Au2 Mg7 Pt2 (Imm2, orthorhombic), (132) facet
functional: r2SCAN meta-GGA
surface energy: 1.1 J/m2

Ga1 Mn1 O5 Sn1 (Pnnm, orthorhombic)
functional: r²SCAN+U
net magnetic moment: 0.0 μB/atom

Nb4 Ni1 Si1 (P4/mcc, tetragonal), (211) facet, spin polarisation off
functional: r2SCAN meta-GGA
surface energy: 2.5 J/m2

AgZn2InSe4 (I-42m)
functional: an optimally tuned hybrid with spin-orbit coupling
computed band gap: 1.8 eV

W2SbAs3O12 (Pm)
functional: HSE06 hybrid DFT
computed band gap: 3.4 eV

cesium bismuthide (Cs3Bi) (Fm-3m, cubic)
functional: a photodiode's simulation (drift-diffusion, with HSE06's gap and carriers and r²SCAN+rVV10's spectrum)
photodiode bandwidth: 5.62 GHz
bandwidth-efficiency product: 5.62 GHz
saturation current density: 456.3 A/cm²
quantum efficiency at 850 nm: 100 %

Au7 Ca3 Ge2 Sn2 (Imm2, orthorhombic)
functional: r2SCAN meta-GGA
net magnetic moment: 0.0 μB/atom

Ag2 Cd1 S1 Se3 Si1 (P1, triclinic)
functional: r2SCAN meta-GGA
formation energy: -0.5 eV/atom

Sc1 Te4 Y2 (C2/m, monoclinic)
functional: r2SCAN meta-GGA
volume: 32 Å³/atom

wurtz-stannite copper cadmium tin sulfide
functional: HSE06 hybrid DFT
computed band gap: 1.2 eV
lab value: Cu2CdSnS4 (stannite, I-42m): band gap = 1.29 eV (direct)

PZT 20/80 (Pb5ZrTi4O15) (Cmm2, orthorhombic)
functional: r2SCAN meta-GGA
shear modulus: 46 GPa
Young's modulus: 117 GPa

rock-salt PbTe (Fm-3m)
functional: r²SCAN+rVV10
volume: 34 Å³/atom
lab value: volume = 33.61 Å³/atom (298 K, diffraction)